DFT results

According to PET-OMAD-S (machine-learned potential), Ta₂O₅ (ditantalum pentoxide) in Pmmn (ε_biax = -2.25% in the (100) plane) has a volume of 13.4 Å3/atom. Measurements on unstrained Ta2O5 (Pmmm) find a volume of 12.73 Å³/atom (diffraction).
At the HSEsol level, ThCN in C2/m shows a calculated minimum direct energy gap of 2.848 eV.
At the LDA level, an atomically thin sheet of GeSSe (in-plane εxx = εyy = +3%) shows a strain energy Es of 21.23 meV per atom and a mean normal membrane stress (tension positive) of 3.057 N/m.
At the EAM (force field) level, NiCuAl₃ in P3m1 (under 2.5 GPa pressure) shows a volume of 15.4 Å3/atom.